Benchmark for Li2Lu3Ge3 (Cmcm)

Volume
- calculated, r2SCAN: 19.6 Å³/atom
- expt.: 18.21 Å³/atom (diffraction)